DFT results

- KScPb2O6 [Amm2], on the lattice of KScTi2O6: DFT-LDA electron effective mass 0.22 m₀
- cubic KCdF3 [Pm-3m], at 12 GPa: DFT (PBEsol) electron effective mass 0.45 m₀
- Ca3Zn2O5 [R-3m]: DFT (PBEsol) electron effective mass 0.35 m₀
- ZrGeSiO6 [P2], at 5 GPa: GLLB-SC electron effective mass 0.76 m₀
- SrTiO3 [P63/mmc], +3.6% biaxial strain in the (0001) plane, other dimensions held: DFT (PBEsol) electron effective mass 0.66 m₀; vs experimental value: SrTiO3 (Pm-3m): electron mass = 1.5 mₑ (a cyclotron mass, at a low temperature, by quantum oscillations, on electron-doped single crystals)
- MgZn4S3Se2 [R3m], -2.4% biaxial strain in the (0001) plane: DFT (PBEsol) electron effective mass 0.15 m₀
- GaB2N2P [P3m1]: DFT (PBEsol) electron effective mass 0.42 m₀
- In2GaAlN4 [Pm], +1% uniaxial strain along [010]: r2SCAN meta-GGA electron effective mass 0.14 m₀
- Cs4GaPCl12 [R-3m]: DFT (PBEsol) electron effective mass 1.19 m₀
- MgZnO2 [Ima2]: mBJ electron effective mass 0.40 m₀
- CsGeI3 [P4/mbm]: DFT (PBE) electron effective mass 0.12 m₀
- cubic GeTiO3: revPBE (remark: doubtful) electron effective mass 0.30 m₀
- Ca3Sc2N4 [C2/c]: DFT (PBE) electron effective mass 1.22 m₀
- InHgAsS3 [Cc]: DFT (PBE) electron effective mass 0.62 m₀
- AlB5N6 [R32]: GFN1-xTB (tight binding) electron effective mass 1.25 m₀
- Cu2GaAlO4 [P-3m1], +1% uniaxial strain along [0001]: DFT (PBEsol) electron effective mass 0.53 m₀